First-principles data

orthorhombic PdNiSi2(010) surface (space group Pmc21), 5.8 Å film by PBE => work function Φ 4.2 eV
TaWMo2 (space group Fm-3m), (110) surface, 6.8 Å film by PBE => work function Φ 4.7 eV
BiSb3Te6, Sb-site Ge (site 1 of 3) in a sheet, 1 in 6 by PBEsol (remark: doubtful) => work function Φ 5.0 eV
Mo(110) surface, 8.9 Å film by PBEsol => work function Φ 4.7 eV [observed: work function 4.95 eV ((110) face)]
HfTaSe4, Se-site Cl (next to 1 Hf and 2 Ta) in a sheet, under -3% of biaxial strain in its plane, 12.5% Cl by RPBE (remark: doubtful) => work function Φ 4.8 eV
B20 CoSi(001) surface (space group P213), 8.8 Å film by LDA => work function Φ 4.7 eV [observed: CoSi (P213): work function 4.87 eV (polycrystal)]
trigonal Co2Cu(10-10) surface (space group P-3m1), 8.5 Å film by PBEsol => work function Φ 4.6 eV
tetragonal IrCu(110) surface (space group P4/mmm), 3.8 Å film by PBE => work function Φ 5.3 eV